Zn4Te3Se (P-43m)
functional: HSE06+D3
formation energy per atom: -0.59 eV per atom

Th5As4Te (C2/m)
functional: r²SCAN
formation energy per atom: -1.53 eV per atom

CsBiTe2 (R-3m)
functional: r²SCAN
formation energy per atom: -0.74 eV per atom

In16Sc15LaS48 (P1)
functional: HSE06+D3
formation energy per atom: -1.42 eV per atom

LaBaSi2 (Cmcm)
functional: r²SCAN
formation energy per atom: -0.69 eV per atom

Ag2Pd5Mg (I4/mmm)
functional: r²SCAN
formation energy per atom: -0.27 eV per atom

ilmenite-type ZnSnO3 (R-3)
functional: optB86b-vdW
formation energy per atom: -1.66 eV per atom

PbGeTeO6 (P312)
functional: r²SCAN+rVV10
formation energy per atom: -1.50 eV per atom

BiSrO2Cl (Cmcm)
functional: r²SCAN
formation energy per atom: -2.23 eV per atom

cadmium diarsenide (Pna2_1)
functional: r²SCAN+rVV10
formation energy per atom: -0.11 eV per atom
experimental value: CdAs2 (I4122): formation enthalpy = -23.4 kJ/mol (emf of a molten-salt cell)

Cs3NaTe4 (Immm)
functional: r²SCAN+rVV10
formation energy per atom: -0.97 eV per atom

HgMg2Te3 (Imm2)
functional: r²SCAN+rVV10
formation energy per atom: -0.73 eV per atom

Bi2CaTe4 (R-3m)
functional: r²SCAN+rVV10
formation energy per atom: -0.72 eV per atom

Cr2B3 (Cmcm)
functional: r²SCAN
formation energy per atom: -0.37 eV per atom

MoZrN (P4/nmm)
functional: OFR2
formation energy per atom: -1.28 eV per atom

Tc2ScPa (Fm-3m)
functional: r²SCAN+rVV10
formation energy per atom: -0.35 eV per atom